Compound, Space group, Case, Method, Remark, Result, experiment
FeTaF6, Fm-3m, +2% uniaxial strain along [001], r²SCAN+rVV10, -, volume 16.3 Å³ per atom, -
monoclinic CoSi, "P21/c, no. 14", -, PBEsol, -, volume 10.6 Å³ per atom, -
TlAuI2, C2/m, -1% uniaxial strain along [001], WC, -, calculated smallest direct gap 2.080 eV, -
trigonal InSnAu2Sb, "P3m1, no. 156", -, PBEsol, -, bulk modulus 75 GPa, -
orthorhombic AlBN2, "Pmn21, no. 31", (001) in-plane biaxial strain of -1%, PBEsol, -, volume 7.9 Å³ per atom, -
rhombohedral Bi2BaO4, "R-3m, no. 166", -, rVV10, -, elastic constant C13 34.99 GPa; elastic constant C33 71.83 GPa; elastic constant C44 11.46 GPa; Poisson's ratio (Hill average) 0.402, -
ScAu2NiB, P4/mmm, -, PBEsol+DMFT, -, largest lasting moment of a d shell in the paramagnet 0.090 μB; largest instantaneous moment of a d shell 0.987 μB; mass enhancement of the quasiparticles 1.130, -
monoclinic Y4CNS2, "P2/m, no. 10", -, PBEsol, -, density of states within about 0.2 eV of the Fermi level 0.210 states/eV per atom; shear modulus (Hill average) 83.99 GPa; Young's modulus (Hill average) 204.8 GPa; Poisson's ratio (Hill average) 0.219; longitudinal speed of sound in a polycrystal 6.690 km/s; transverse speed of sound in a polycrystal 4.011 km/s, -
C15 Cr2Nb, -, -, r2SCAN, without LO-TO splitting, highest zone-center phonon 408 cm⁻¹, -
monoclinic Ti4W, "C2/m, no. 12", -, r²SCAN+SOC, -, formation energy 0.03 eV per atom, -
tetragonal Ga3InBa, "I-4m2, no. 119", -, HSE06, without LO-TO splitting, highest zone-center phonon 208 cm⁻¹, -
hexagonal PbZr3, "P63/mmc, no. 194", cell parameters taken from Zr3Ga, r2SCAN, -, density of states within about 0.2 eV of the Fermi level 0.736 states/eV per atom, -
LaYCo2Ge2Si4, Amm2, -, r2SCAN, -, volume 16.7 Å³ per atom, -
tetragonal Rh2Pt, "I4/mmm, no. 139", -, PBEsol, -, volume 14.0 Å³ per atom, -
cubic GaLiHf2, "Fm-3m, no. 225", cell parameters taken from Hf2CuGa, PBEsol, -, "density of states within about 0.2 eV of the Fermi level 0.464 states/eV per atom; mean Fermi velocity 3.506 10⁵ m/s; Drude plasma energy (mean over directions) 3.462 eV; resistivity times mean free path, ρλ (mean over directions) 18.17 10⁻¹⁶ Ω m²", -
LiPdP, F-43m, -, HSE12s, -, calculated band gap 0.00 eV, -
tetragonal Ir2SmGe2, "I4/mmm, no. 139", -, MACE-MPA-0 (machine-learned potential), -, shear modulus (Hill average) 69.37 GPa; Young's modulus (Hill average) 179.0 GPa; elastic constant C11 239.7 GPa; elastic constant C12 95.96 GPa; elastic constant C13 98.20 GPa; elastic constant C33 215.8 GPa, -
trigonal B3GaP4, "P3m1, no. 156", -, HSE06, doubtful, calculated band gap 0.30 eV, -
orthorhombic LaGeN2F, "Cmcm, no. 63", -1.6% [100] uniaxial strain, r2SCAN, -, volume 15.8 Å³ per atom, -
IrRh7, Fm-3m, -, HSE03, -, calculated band gap 0.00 eV, -
rhombohedral ordered In0.2Al0.8P0.8As0.2, "R3m, no. 160", +1% [1-100] uniaxial strain, PBEsol, -, calculated smallest direct gap 1.857 eV, -
rhombohedral Mg4Te7O, "R3, no. 146", -, LDA, doubtful: the cell and its end members may not have kept one structure, energy of mixing from MgO2 and MgTe2 in the Pa-3 structure 38.56 meV/atom, -
orthorhombic KTe, "Pbam, no. 55", -, HSE06, -, calculated band gap 1.47 eV, -
hexagonal Al3AgMg3Ge2, "P-62m, no. 189", -, PET-MAD-S 1.6 (machine-learned potential), -, volume 18.1 Å³ per atom, -
orthorhombic Ga5Sb3Te3, "Pmm2, no. 25", -, rMS-RPBEl, -, formation energy -0.21 eV per atom, -
monoclinic BiLaBa2O6, "C2/m, no. 12", -, PBEsol, -, volume 16.7 Å³ per atom, -
monoclinic ordered Hf0.75Ti0.25O2, "C2/m, no. 12", cell parameters taken from Hf3ZrO8, PBEsol, without LO-TO splitting, highest zone-center phonon 736 cm⁻¹, -
tetragonal InZnTiZr, "P4mm, no. 99", -, HSE06, -, bulk modulus 105 GPa, -
zinc-blende GaSb, -, at 3 gigapascals, PET-OMAD-S (machine-learned potential), -, shear modulus (Hill average) 26.16 GPa; Young's modulus (Hill average) 68.85 GPa; elastic constant C11 84.30 GPa; elastic constant C12 51.42 GPa; elastic constant C44 35.71 GPa; Poisson's ratio (Hill average) 0.316, "GaSb (F-43m) at ambient pressure: shear modulus = 34 GPa (polycrystal, 298 K), C44 = 43.2 GPa (300 K), Poisson's ratio = 0.248 (isotropic average of measured elastic constants); GaSb (ZnS type, F-43m) at ambient pressure: C11 = 88.5 GPa (single crystal, adiabatic), C12 = 40.4 GPa (single crystal, adiabatic); GaSb (cubic, F-43m) at ambient pressure: Young's modulus = 76 GPa (298 K)"
Ga5Sb3Se3, Pmm2, -, LDA, doubtful: it includes the strain energy of another functional's geometry, formation energy -0.28 eV per atom, -
tetragonal In2K3Br5, "I4/mmm, no. 139", sheared by +3.38% between the [110] and [001] axes, HSE06, -, lowest optical phonon at the zone centre (negative if imaginary) 16.11 cm⁻¹, -
tetragonal ordered Mg0.5Cd0.5GeAs2, "I-4, no. 82", +2% [100] uniaxial strain, PBEsol, without LO-TO splitting, highest zone-center phonon 289 cm⁻¹, -